DFT results

1. Zn₃YC₂ (space group P6/mmm): PET-OMat-S (machine-learned potential) elastic constant C44 23.73 GPa
2. YLaO₃ (space group P3m1), -1.2% (112̄0) biaxial strain: PBE volume 15.0 Å³ per atom
3. LiCuSn2 (space group P-3m1): LDA density of states within about 0.2 eV of the Fermi level 0.348 states/eV per atom, mean Fermi velocity 9.109 10⁵ m/s
4. BiLiO₃ (space group R3̄c), P = 7.5 GPa: PBE0@PBE calculated band gap 2.79 eV; vs expt.: BiLiO3 (Pccn) at ambient pressure: optical gap = 1.7 eV (diffuse reflectance)
5. SnGeSeTe (space group R3m), uniaxial strain ε = +2% along [0001]: MACE-MPA-0 (machine-learned potential) energy relative to the unstrained cell 0.540 meV/atom, uniaxial stress, positive in tension 0.308 GPa
6. InGaAlP3 (space group P3m1): r2SCAN calculated smallest direct gap 1.517 eV
7. SnMoTe₄ (space group P6̄m2): rev-vdW-DF2 formation energy -0.07 eV per atom
8. Hf₂S₂SeTe, nanosheet, +2.4% in-plane biaxial strain: PBE energy relative to the unstrained cell 11.25 meV/atom, mean in-plane stress, positive in tension 1.835 N/m
9. B₄NPAs₂ (space group P4̄2m): PET-OMat-S (machine-learned potential) formation energy 0.00 eV per atom
10. Ba3SrZr2O8 (space group Amm2): WC (remark: doubtful) electron effective mass 0.53 electron masses
11. MoReO₆ (space group P2₁/m): PET-MAD-S 1.6 (machine-learned potential) (remark: without LO-TO splitting) highest zone-center phonon 929 cm⁻¹
12. CdHg3Se4 (space group P-43m), -1% biaxial strain in the (001) plane: PBEsol lowest optical phonon at the zone centre (negative if imaginary) 15.57 cm⁻¹
13. tetragonal ZrO₂: PET-OMat-S (machine-learned potential) (remark: without LO-TO splitting) highest zone-center phonon 621 cm⁻¹; vs expt.: highest zone-centre phonon = 648 cm⁻¹ (tetragonal, powder, Raman spectroscopy)
14. SnZr₂SrBa₂O₉ (space group P3m1), -2% (0001) biaxial strain: PBE strain normal to the (0001) plane 1.515 %
15. SnSiO₄ (space group P2): vdW-DF-cx (remark: doubtful: it includes the strain energy of another functional's geometry) formation energy -1.97 eV per atom
16. CSi₃ (space group P3m1), +1.2% (0001) biaxial strain: r2SCAN strain normal to the (0001) plane -0.421 %
17. wurtzite CdS: PBE calculated smallest direct gap 1.072 eV; vs expt.: band gap = 2.42 eV (bulk)
18. FeMnCd₃O₅ (space group Cm): PBE+U volume 12.7 Å³ per atom
19. Ge₃Sn₃N₈ (space group R3̄m): PBEsol volume 11.6 Å³ per atom
20. AlNbO4 (space group Pnc2), -0.75% biaxial strain in the (100) plane: HSE03 calculated smallest direct gap 4.625 eV
21. FeCoNi (space group I4mm): PET-OMat-S (machine-learned potential) lowest optical phonon at the zone centre (negative if imaginary) 201.0 cm⁻¹
22. SnTi₂ZrS₈ (space group C2/m): PBE+D3(BJ) shortest distance from Zr to its first shell of neighbours 2.531 Å, longest distance from Zr to its first shell of neighbours 2.567 Å
23. W₃NbS₇Se (space group P3m1): GFN1-xTB (tight binding) lowest optical phonon at the zone centre (negative if imaginary) 12.14 cm⁻¹
24. CdZnTe2 (space group P-4m2): r2SCAN lowest optical phonon at the zone centre (negative if imaginary) 46.00 cm⁻¹
25. zinc-blende ScN: BLYP calculated band gap 2.50 eV; vs expt.: ScN (Fm-3m): band gap = 0.9 eV
26. NiCo₂Mo₂Si₄ (space group P3m1), -1.5% (0001) biaxial strain: PBEsol lattice constant a 3.690 Å, lattice constant c 10.10 Å, density 6.707 g/cm³, mean distance to the nearest neighbour 2.302 Å, shortest distance from Si to its first shell of neighbours 2.258 Å, longest distance from Si to its first shell of neighbours 2.807 Å
27. Pb3ZrTi2O9 (space group Pm): PBEsol lattice constant a 5.794 Å, lattice constant b 3.962 Å, lattice constant c 8.935 Å, density 7.993 g/cm³, mean distance to the nearest neighbour 2.019 Å, β of the conventional cell 105.3 °
28. AlGaInAs₃ (space group Pmm2), uniaxial strain ∥ [001]: +1.5%, transverse dimensions constant: PBEsol mean distance to the nearest neighbour 2.500 Å, shortest distance from As to its first shell of neighbours 2.466 Å, longest distance from As to its first shell of neighbours 2.626 Å
29. ZnTe (space group R3m): LDA volume 27.8 Å³ per atom; vs expt.: ZnTe (F-43m): volume = 28.08 Å³/atom (diffraction)
30. In₄SeS₃ (space group P3m1): LDA formation energy -0.57 eV per atom
31. AlBN2 (space group P3m1): rev-vdW-DF2 lattice constant a 2.796 Å, lattice constant c 9.435 Å, density 3.422 g/cm³, mean distance to the nearest neighbour 1.711 Å
32. NbHf₃O₈ (space group I4̄2m): PBE formation energy -3.20 eV per atom